Computed values

Task: estimate the GGA-PBE result for In4GaN3As2 [#160] (at 10 GPa) (remark: doubtful: the cell's symmetry or starting geometry may have kept it from a lower structure).
Answer: a 3.621 Å, unit cell dimension c 47.23 Å, crystallographic density D_x 6.694 g/cm³, average distance from each atom to its closest neighbor 2.208 Å, minimum first-shell coordination distance d_min of In 2.118 Å and first-shell In bond distance (max.) 2.515 Å

Task: estimate the GGA-PBE result for Cd2Bi [#194] (at 6 GPa).
Answer: a 5.273 Å, unit cell dimension c 6.071 Å, crystallographic density D_x 9.856 g/cm³, average distance from each atom to its closest neighbor 3.036 Å, minimum first-shell coordination distance d_min of Cd 3.036 Å and first-shell Cd bond distance (max.) 3.402 Å

Q: What does r²SCAN give for HfNbCr2Mo4 [#123] (-1% uniaxial strain along [001])?
A: The a is 4.435 Å, the unit cell dimension c is 6.202 Å, the crystallographic density D_x is 10.33 g/cm³, the average distance from each atom to its closest neighbor is 2.698 Å, the minimum first-shell coordination distance d_min of Nb is 2.691 Å and the first-shell Nb bond distance (max.) is 2.691 Å.

Q: What does GGA-PBEsol give for Ag3In4Sb [Pm]?
A: The a is 5.647 Å, the b lattice parameter is 4.449 Å, the unit cell dimension c is 7.304 Å, the crystallographic density D_x is 8.191 g/cm³, the average distance from each atom to its closest neighbor is 2.805 Å and the angle β between the conventional lattice vectors a and c is 91.81 °.

Experiment gives Cr3Te4 (monoclinic NiAs-derived, ordered Cr vacancies, C2/m) a = 13.985, b = 3.934, c = 6.866 Å (ceramic, 300 K, powder XRD, on the paper's own axes).
Task: estimate the GGA-PBEsol result for monoclinic Cr3Te4 (spins ferromagnetic).
Answer: a 13.69 Å, b lattice parameter 3.921 Å, unit cell dimension c 6.836 Å, crystallographic density D_x 6.860 g/cm³, average distance from each atom to its closest neighbor 2.697 Å and angle β between the conventional lattice vectors a and c 118.4 °

Q: What does GGA-PBEsol give for In5Sn [#155] (-2% biaxial strain in the (0001) plane)?
A: The a is 5.687 Å, the unit cell dimension c is 16.69 Å, the crystallographic density D_x is 7.380 g/cm³, the average distance from each atom to its closest neighbor is 3.275 Å, the minimum first-shell coordination distance d_min of In is 3.267 Å and the first-shell In bond distance (max.) is 3.400 Å.

When unstrained Te (A8, P3121) is measured, a = 4.45, c = 5.88 Å. When unstrained Te (hexagonal chains, P3121) is measured, the density is 6.25 g/cm³ (298 K).
Q: What does GGA-PBE give for trigonal tellurium (+1% biaxial strain in the (0001) plane)?
A: The a is 4.560 Å, the unit cell dimension c is 5.918 Å, the crystallographic density D_x is 5.964 g/cm³, the average distance from each atom to its closest neighbor is 2.885 Å, the minimum first-shell coordination distance d_min of Te is 2.885 Å and the first-shell Te bond distance (max.) is 2.885 Å.

Q: What does GGA-PBEsol give for RhCoPt2 [#12] (-2% uniaxial strain along [001])?
A: The a is 8.940 Å, the b lattice parameter is 2.717 Å, the unit cell dimension c is 4.568 Å, the crystallographic density D_x is 16.81 g/cm³, the average distance from each atom to its closest neighbor is 2.648 Å and the minimum first-shell coordination distance d_min of Pt is 2.639 Å.

Q: What does PBE+D3(BJ) give for Al2SeS [#156] (+0.8% biaxial strain in the (0001) plane)?
A: The a is 3.666 Å, the unit cell dimension c is 15.91 Å, the crystallographic density D_x is 2.960 g/cm³, the average distance from each atom to its closest neighbor is 2.390 Å, the minimum first-shell coordination distance d_min of Se is 2.435 Å and the first-shell Se bond distance (max.) is 2.435 Å.

Q: What does GGA-PBE give for LiMn2Te4 [Fd-3m] (no spin)?
A: The a is 11.04 Å, the crystallographic density D_x is 6.192 g/cm³ and the average distance from each atom to its closest neighbor is 2.624 Å.

Task: estimate the GGA-PBEsol result for Co3Ni3PdZn [#99] (-1.5% biaxial strain in the (110) plane).
Answer: a 2.542 Å, unit cell dimension c 13.80 Å, crystallographic density D_x 9.780 g/cm³, average distance from each atom to its closest neighbor 2.434 Å, minimum first-shell coordination distance d_min of Co 2.388 Å and first-shell Co bond distance (max.) 2.615 Å

Task: estimate the r²SCAN result for GeSiCSn [#156].
Answer: a 3.715 Å, unit cell dimension c 6.183 Å, crystallographic density D_x 5.200 g/cm³ and average distance from each atom to its closest neighbor 2.102 Å

In the lab, unstrained SrSb2O6 (P-31m) shows a = 5.272, c = 5.366 Å.
Q: What does GGA-PBEsol give for rosiaite-type strontium metaantimonate (-2% uniaxial strain along [0001])?
A: The a is 5.322 Å, the unit cell dimension c is 5.272 Å, the crystallographic density D_x is 5.486 g/cm³, the average distance from each atom to its closest neighbor is 2.063 Å, the minimum first-shell coordination distance d_min of O is 2.006 Å and the first-shell O bond distance (max.) is 2.006 Å.

Q: What does GGA-PBE give for Sr2ScTaO6 [P4/mmm]?
A: The a is 4.071 Å, the unit cell dimension c is 8.239 Å, the crystallographic density D_x is 6.045 g/cm³ and the average distance from each atom to its closest neighbor is 2.150 Å.

Q: What does GGA-PBEsol give for Ag2InN2I [#119]?
A: The a is 4.257 Å, the unit cell dimension c is 11.41 Å, the crystallographic density D_x is 7.796 g/cm³, the average distance from each atom to its closest neighbor is 2.345 Å, the minimum first-shell coordination distance d_min of I is 3.010 Å and the first-shell I bond distance (max.) is 3.010 Å.

Q: What does GGA-PBE give for Y3GaN4 [#156] (at 16 GPa)?
A: The a is 3.805 Å, the unit cell dimension c is 9.255 Å, the crystallographic density D_x is 5.617 g/cm³, the average distance from each atom to its closest neighbor is 2.197 Å, the minimum first-shell coordination distance d_min of Ga is 2.197 Å and the first-shell Ga bond distance (max.) is 2.197 Å.